When defect chalcopyrite cadmium thioaluminate is calculated with DFT-PBE, the lowest zone-center optical phonon frequency (negative if imaginary) is 87.03 cm⁻¹, the average high-frequency dielectric constant is 5.021, the mean long-wavelength refractive index is 2.241 and the refractive index difference ne − no is -0.030.

We ran DFT (LDA) on skutterudite Ru₄CeP₁₂ (remark: without LO-TO splitting) and found that its maximum zone-center phonon frequency (no LO-TO splitting) is 438 cm⁻¹.

We ran mBJ on Sc₅AlIn₂N₈ (scandium aluminum indium nitride) [P2] (-2.25% (001) biaxial strain) and found that its computed electronic band gap is 2.24 eV.

When Sn₄S₃Se₅ [Cm] (+2% (100) biaxial strain) is calculated with DFT (LDA) (remark: doubtful: the gap is so narrow that the bands may be inverted), the hole effective mass (harmonic mean over directions) is 0.562 m₀.

When SnSi₃Ge₄ [P3m1] is calculated with DFT-PBEsol, the electronic density of states near the Fermi level (within about 0.2 eV) is 0.047 states/eV per atom.

As measured, NaYF4 (alloy, P-6) has a formation enthalpy of -2311 kJ/mol (298 K, oxide melt solution calorimetry). We ran DFT-PBE on NaYF4 [R-3m] and found that its formation energy from the elements is -3.65 eV per atom.

When NaMnO2 (C2/m) is measured, the volume is 10.70 Å³/atom (diffraction). We ran PET-OMat-S (machine-learned potential) on monoclinic sodium manganese dioxide and found that its V/N is 11.3 Å³/atom.

When BiSrNO₂ [I4/mcm] is calculated with DFT-PBEsol, the lattice parameter a is 5.911 Å, the c-axis lattice parameter is 8.454 Å, the mass per unit volume is 7.705 g/cm³, the average nearest-neighbor distance ⟨dNN⟩ is 2.232 Å, the smallest first-neighbour distance of nitrogen is 2.114 Å and the maximum distance from N to its first-shell neighbors is 2.114 Å.

We ran DFT-PBEsol on La₂RuAlO₆ (lanthanum ruthenium aluminum oxide) [P4/mmm] and found that its V/N is 11.4 Å³/atom.

When In₃GaP₄ (indium gallium phosphide) [P4̄m2] (-1.6% (001) biaxial strain) is calculated with MACE-MPA-0+D3(BJ) (machine-learned potential), the V/N is 24.1 Å³/atom.

We ran WC on OsPbPAs [P3m1] and found that its V/N is 23.7 Å³/atom.

When InGa₃O₆ (indium gallium oxide) [R3] is calculated with DFT (LDA), the V/N is 10.1 Å³/atom.